{"compound": "Au2Ag6Sb", "space_group": "Immm", "system": "(010) surface, 8.7 Å film", "method": "r²SCAN", "average nearest-neighbor distance [Å]": 2.831, "separation of the film's two opposite outermost atomic planes [Å]": 7.106, "minimum distance between any two atoms [Å]": 2.792}
{"compound": "ordered Cs0.5K0.5S0.5Se0.5", "space_group": "P3m1", "method": "r²SCAN", "bulk modulus K [GPa]": 16}
{"compound": "Mg8Ag6Sn(11-20) surface", "space_group": "R-3", "system": "8.0 Å thin film", "method": "optPBE-vdW", "workfunction [eV]": 4.0}
{"compound": "KInTe2", "space_group": "I4/mcm", "method": "HSE", "atomic volume [Å³/atom]": 35, "measured": "volume = 33.78 Å³/atom (296 K, diffraction)"}
{"compound": "NiV2S4(001) surface", "space_group": "C2/m", "system": "5.2 Å thin film", "method": "vdW-DF2", "remark": "doubtful: it includes the strain energy of another functional's geometry", "surface energy per unit area [J/m²]": 1.4}
{"compound": "BaLaAu2Zn2", "space_group": "P-3m1", "method": "GGA-PBEsol", "heat of formation [eV atom⁻¹]": -0.6}
{"compound": "Nb2IrRh", "space_group": "P4/mmm", "system": "neutral H interstitial, 32-atom cell", "method": "HSE", "N(E) within ~0.4 eV of E_F [states/eV per atom]": 0.637}
{"compound": "ordered In0.8Ga0.2As0.4Sb0.6(010) surface", "space_group": "Imm2", "system": "8.9 Å thin film", "method": "r²SCAN", "average nearest-neighbor distance [Å]": 2.678, "separation of the film's two opposite outermost atomic planes [Å]": 7.622, "minimum distance between any two atoms [Å]": 2.560}
{"compound": "Ca2Al2Se5", "space_group": "P-3m1", "system": "aluminum-site germanium, 1 out of 8", "method": "LDA", "remark": "doubtful: the moment doesn't fit the electron count, so bands are partly filled on this k-mesh", "calculated occupied-unoccupied gap [eV]": 0.000}
{"compound": "Ti3AlN2 MAX phase", "system": "neutral nitrogen vacancy, 48-atom simulation cell, with respect to the elemental phases", "method": "r²SCAN+rVV10", "defect formation energy [eV]": 4.1}
{"compound": "Nb2Mo3Si10", "space_group": "Fmmm", "method": "HSE03", "calculated E_g [eV]": 0.0}
{"compound": "MgHfPt2Bi2", "space_group": "Fdd2", "system": "hafnium-site niobium, 1 out of 4", "method": "r²SCAN", "calculated occupied-unoccupied gap [eV]": 0.000}
{"compound": "Ga2S2Te", "system": "tellurium-site bismuth in a sheet, 1 out of 12", "method": "GGA-PBEsol", "N(E) within ~0.4 eV of E_F [states/eV per atom]": 0.231}
{"compound": "Ni6In2C", "space_group": "P4/mmm", "method": "HSE", "N(E) within ~0.4 eV of E_F [states/eV per atom]": 0.437}
{"compound": "CaMg3", "space_group": "P63/mmc", "system": "calcium-site hafnium, 1 out of 12", "method": "HSE", "N(E) within ~0.4 eV of E_F [states/eV per atom]": 0.503}
{"compound": "RhAuIn4", "system": "(101) film, about 7 Å thick ({111} on the underlying cubic axes), with Tl for the outermost In", "method": "HISS+SOC", "remark": "doubtful", "N(E) within ~0.2 eV of E_F [states/eV per atom]": 0.412}
{"compound": "Sc6Se2S3", "space_group": "C2/m", "system": "sulfur-site chlorine (site 2 of 2), 1 out of 9", "method": "r²SCAN", "substitutional energy [eV]": 1.9}
{"compound": "AgCd2InSe4", "space_group": "I-42m", "system": "Hg substituting for Ag, 1 in 4", "method": "mBEEF", "remark": "doubtful: it includes the strain energy of another functional's geometry", "substitutional energy [eV]": 0.8}
{"compound": "Ir3Cu4Al3(100) surface", "space_group": "P2/m", "system": "11.3 Å thin film", "method": "vdW-DF-C09", "remark": "doubtful: it includes the strain energy of another functional's geometry", "surface energy per unit area [J/m²]": 2.3}
{"compound": "TaCo2", "space_group": "Fd-3m", "system": "tantalum-site hafnium, 1 out of 8", "method": "GGA-PBEsol", "remark": "doubtful", "cell spin magnetic moment [μ_B]": 5.389}
{"compound": "B-ditantalum pentoxide", "system": "tantalum-site silver, 1 out of 8", "method": "r²SCAN", "substitutional energy [eV]": 13.8}
{"compound": "KTlI2(11-20) surface", "space_group": "R-3m", "system": "9.8 Å thin film", "method": "HSE", "conduction band minimum below the vacuum level [eV]": 2.0}
{"compound": "ZnO", "space_group": "I4/m", "system": "(110) surface, 11.6 Å film", "method": "SevenNet-l3i5 (machine-learned potential)", "surface energy per unit area [J/m²]": 0.4}
{"compound": "Zr3SeS", "space_group": "Cmcm", "method": "GGA-PBEsol", "calculated E_g [eV]": 0.0}
{"compound": "A15 niobium-three-tin", "method": "r²SCAN", "a [Å]": 5.302, "measured": "a = 5.289 Å"}
{"compound": "Sc5AlN6", "space_group": "Pmmm", "system": "neutral aluminum vacancy, 48-atom simulation cell, with respect to the elemental phases", "method": "r²SCAN", "defect formation energy [eV]": 7.7}
{"compound": "RhPd4", "space_group": "R-3m", "system": "neutral palladium vacancy (next to 12 Pd), 35-atom cell, Pd-rich growth conditions", "method": "BEEF-vdW", "remark": "doubtful: it includes the strain energy of another functional's geometry", "defect formation energy [eV]": 0.9}
{"compound": "TaNb2Se6H3", "space_group": "Cm", "method": "r²SCAN+D3(BJ)", "orientationally averaged effective hole mass (harmonic average) [m_0]": 1.023, "G_H [GPa]": 34.76, "isotropic Young's modulus in the Voigt–Reuss–Hill (VRH) scheme [GPa]": 85.93, "E_mix (ref. TaSe2H and NbSe2H, both R3m) [meV atom⁻¹]": -0.736, "VRH Poisson's ratio": 0.236}
{"compound": "Sc8Bi3AsTe4", "space_group": "R-3m", "system": "neutral Bi-on-Te antisite (site 1 of 2), 32-atom cell, from the pure elements", "method": "MACE-MPA-0 (machine-learned potential)", "defect formation energy [eV]": 1.0}
{"compound": "ZrPt6Zn5(010) surface", "space_group": "Cmmm", "system": "6.0 Å thin film", "method": "HSE", "N(E) within ~0.2 eV of E_F [states/eV per atom]": 0.460}
{"compound": "NaCoF3", "space_group": "Cmcm", "system": "(110) surface, 8.5 Å film", "method": "GGA-PBEsol", "remark": "doubtful: the cell isn't fully relaxed", "surface energy per unit area [J/m²]": 0.6}
{"compound": "Ca2Al2O5", "space_group": "Ima2", "method": "HSE", "heat of formation [eV atom⁻¹]": -3.2, "measured": "Ca2Al2O5 (phase not stated): formation enthalpy = -704 kcal/mol (298 K)"}